Calculated properties

Calculations on B2 TiRu (Pm-3m, No. 221) with rev-vdW-DF2 yield a lattice parameter a of 3.063 angstrom. Experimentally, TiRu (Pm-3m) has a = 3.067 Å (diffraction).
With r²SCAN-L, we obtain for Cs2AgSbCl6 double perovskite (Fm-3m) a lattice parameter a of 10.704 angstrom. In the lab, it shows a = 10.701 Å (powder X-ray diffraction).
Calculations on mercury indium selenide (I-4, No. 82) with revTPSS yield a lattice parameter a of 5.931 angstrom and a c of 11.615 angstrom. In the lab, it shows a = 5.76, c = 11.8 Å.
Calculations on KTP-type thallium titanyl phosphate with PBE+D3 (remark: D3 may have made this false) yield a lattice parameter a of 13.101 angstrom, a lattice parameter b of 6.590 angstrom and a c of 10.581 angstrom. When it is measured, a = 12.906, b = 6.468, c = 10.519 Å (293 K, diffraction, on the paper's own axes).
With r²SCAN+D4, we obtain for RbPb2Br5 (I4/mcm) a lattice parameter a of 8.442 angstrom and a c of 14.715 angstrom. As measured, it has a = 8.43, c = 14.5 Å (K3_4).
Calculations on marcasite-type ruthenium diantimonide with r²SCAN-L yield a lattice parameter a of 6.006 angstrom, a lattice parameter b of 6.752 angstrom and a c of 3.233 angstrom. In experiments on it, a = 5.951, b = 6.674, c = 3.179 Å (diffraction, on the paper's own axes).
With vdW-DF2, we obtain for tetragonal Ru<sub>2</sub>Ge<sub>3</sub> a lattice parameter a of 5.956 angstrom and a c of 9.763 angstrom. As measured, it has a = 5.67, c = 9.184 Å (diffraction).
With DFT (PBE), we obtain for pyrite-type ruthenium dioxide a lattice parameter a of 4.874 angstrom. As measured, it has a = 4.859 Å (time-of-flight neutron powder diffraction).
Calculations on Sc<sub>2</sub>Co (I4/mcm, No. 140) with revPBE yield a lattice parameter a of 6.352 angstrom and a c of 5.676 angstrom. Experimentally, Sc2Co (I4/mcm) has a = 6.374, c = 5.616 Å (CuAl2 type).
Calculations on CaCuP2O7 (P21/c) with PBE+D3 yield a lattice parameter a of 5.249 angstrom, a lattice parameter b of 8.063 angstrom, a c of 13.268 angstrom and a crystallographic angle β of 112.02 °.
With DFT (PBE), we obtain for thorium oxytelluride (P4/nmm, No. 129) a lattice parameter a of 4.136 angstrom and a c of 7.723 angstrom. As measured, ThOTe (P4/nmm) has a = 4.12, c = 7.56 Å (PbFCl type, X-ray diffraction).
Calculations on Be3Al2Si6O18 (P6/mcc) with r²SCAN0 yield a lattice parameter a of 9.163 angstrom and a c of 9.165 angstrom. When it is measured, a = 9.215 Å (beryl, 298 K, X-ray diffraction).
With r2SCAN meta-GGA, we obtain for Ba6BiB3S12 (P21/c) a lattice parameter a of 12.993 angstrom, a lattice parameter b of 21.239 angstrom, a c of 8.483 angstrom and a crystallographic angle β of 101.83 °.
With r²SCAN+rVV10, we obtain for half-Heusler HfNiSn (F-43m) a lattice parameter a of 6.056 angstrom. In the lab, it shows a = 6.084 Å (diffraction).
Calculations on V<sub>5</sub>Ge<sub>3</sub> (I4/mcm, No. 140) with r²SCAN+D4 yield a lattice parameter a of 9.555 angstrom and a c of 4.808 angstrom. Experimentally, it has a = 9.55, c = 4.83 Å (W5Si3 type).
With HSE06 hybrid DFT, we obtain for lanthanum tetraboride (P4/mbm, No. 127) a lattice parameter a of 7.293 angstrom and a c of 4.170 angstrom. As measured, it has a = 7.323, c = 4.181 Å (tetragonal).
With RPBE, we obtain for B2 ZrIr a lattice parameter a of 3.324 angstrom. In experiments on ZrIr (Pm-3m), a = 3.318 Å (B2).
With r²SCAN0, we obtain for CsCl-type LaAg a lattice parameter a of 3.833 angstrom. Experimentally, LaAg (Pm-3m) has a = 3.814 Å (CsCl type, polycrystal, 298 K, X-ray diffraction).
Calculations on spinel tricobalt tetrasulfide with HSEsol yield a lattice parameter a of 9.437 angstrom. In experiments on Co3S4 (Fd-3m), a = 9.36 Å (spinel).
Calculations on Ce<sub>3</sub>Pd<sub>3</sub>Bi<sub>4</sub> (I-43d, No. 220) with BLYP yield a lattice parameter a of 10.336 angstrom. In experiments on it, a = 10.058 Å (cubic Y3Sb4Au3 type, XRD).
With HSEsol, we obtain for KYbSiS<sub>4</sub> (P2<sub>1</sub>, No. 4) a lattice parameter a of 6.297 angstrom, a lattice parameter b of 6.508 angstrom, a c of 8.510 angstrom and a crystallographic angle β of 107.37 °. Measurements on it find a = 6.316, b = 6.557, c = 8.571 Å (single crystal, 298 K, single-crystal X-ray diffraction, on the paper's own axes).
Calculations on LuNi (Pnma, No. 62) with DFT-LDA yield a lattice parameter a of 6.652 angstrom, a lattice parameter b of 4.014 angstrom and a c of 5.141 angstrom.
Calculations on perovskite barium zirconium sulfide (Pnma, No. 62) with r²SCAN+D3 yield a lattice parameter a of 7.095 angstrom, a lattice parameter b of 9.984 angstrom and a c of 7.004 angstrom. Measurements on it find a = 7.056, b = 9.962, c = 6.996 Å (distorted perovskite (GdFeO3 type), single crystal, 100 K, Pnma setting, single-crystal X-ray diffraction, on the paper's own axes).
With r2SCAN meta-GGA, we obtain for Ruddlesden-Popper Sr2TiO4 (I4/mmm) a lattice parameter a of 3.888 angstrom and a c of 12.583 angstrom. As measured, Sr2TiO4 (I4/mmm) has a = 3.88, c = 12.6 Å (K2NiF4 type, X-ray diffraction).